| Crystal | Space group | System | Method | Remark | Result | experiment |
|---|---|---|---|---|---|---|
| HfZrSn2S8 | Pm | sheet, 2 layers | rev-vdW-DF2 | - | cleaving energy 0.31 J m-2 | - |
| TlGaSeTe | P-3m1 | - | r2SCAN+rVV10 | doubtful: it includes the strain energy of another functional's geometry | ΔE$_f$ -0.28 eV atom⁻¹ | - |
| C40 tantalum disilicide | P6$_2$22, #180 | - | LDA | - | ΔE$_f$ -0.56 eV atom⁻¹ | formation enthalpy = -119.3 kJ/mol (hexagonal) |
| orthorhombic Cs$_2$Te$_5$ | Cmcm, #63 | - | PBEsol | - | cell parameter a 9.384 Å; b-axis lattice constant 11.92 Å; lattice parameter c 10.11 Å | a = 9.373, b = 12.288, c = 10.14 Å (on the paper's own axes) |
| trigonal WSSe | P$\bar{3}$m1, #164 | substitutional P on the Se site (PSe), 12.5% P doping | PBE+D3(BJ) | - | cell parameter a 3.219 Å; lattice parameter c 12.26 Å; mean dopant–neighbour distance over the 3 closest atoms 2.430 Å; change in cell volume per atom -1.337 % | - |
| cubic Al$_3$GaP$_4$ | P$\bar{4}$3m, #215 | - | LDA (VWN) | doubtful: it includes the strain energy of another functional's geometry | GaP–AlP mixing energy (F$\bar{4}$3m endmembers as reference) 3.242 meV/atom | - |
| orthorhombic MgSiSb$_2$(010) | Pna2$_1$, #33 | film 9.0 angstroms in thickness | PBE | - | nearest-neighbor distance averaged over all atoms 2.629 Å; separation of the film's two opposite outermost atomic planes 7.899 Å; minimum atomic pair distance r$_{min}$ 2.487 Å | - |
| rhombohedral CaAg | R$\bar{3}$m, #166 | - | r²SCAN | - | θ$_D$ from elastic constants 210.2 K | - |
| tetragonal Cu$_2$AlN$_2$I | I$\bar{4}$m2, #119 | - | PBEsol | doubtful: it includes the strain energy of another functional's geometry | ΔE$_f$ -0.08 eV atom⁻¹ | - |
| Pt4TeSSe6 | Pm | - | LDA | - | density of states N(E) averaged over approximately E$_F$ ± 0.4 eV 0.279 states/eV per atom; Pt$_2$SSe$_3$–Pt$_2$TeSe$_3$ mixing energy (P2/m endmembers as reference) 5.452 meV/atom | - |
| wurtzite GaP | P63mc | (11-20) surface, 5.7 Å film | HSE06@PBE | - | calculated lowest direct bandgap 2.240 eV | GaP (P63mc): band gap = 2.19 eV (nanostructure, film, 10 K, photoluminescence excitation) |
| C54 TiSi2 | Fddd | (100) surface, 6.0 Å film | r²SCAN | - | work function φ 4.01 eV | TiSi2 (Fddd): work function = 3.95 eV |
| cubic cesium zirconium iodide(111) | Fm$\bar{3}$m, #225 | film 6.7 angstroms in thickness | HSE06@PBE | - | calculated VBM–CBM gap 3.23 eV | - |
| orthorhombic ZnScGaO$_4$ | Imma, #74 | - | PBEsol | - | effective mass of electrons 0.27 mₑ | - |
| trigonal Pt$_2$SSe$_3$ | P3m1, #156 | neutral antisite Se on the S sublattice (SeS), 24 atoms per supercell | PBE+D3(BJ) | - | density of states N(E) averaged over approximately E$_F$ ± 0.4 eV 0.238 states/eV per atom | - |
| monoclinic In$_4$N$_3$BrCl$_2$ | Cm, #8 | - | PBEsol | - | atomic volume 21.3 Å³ per atom | - |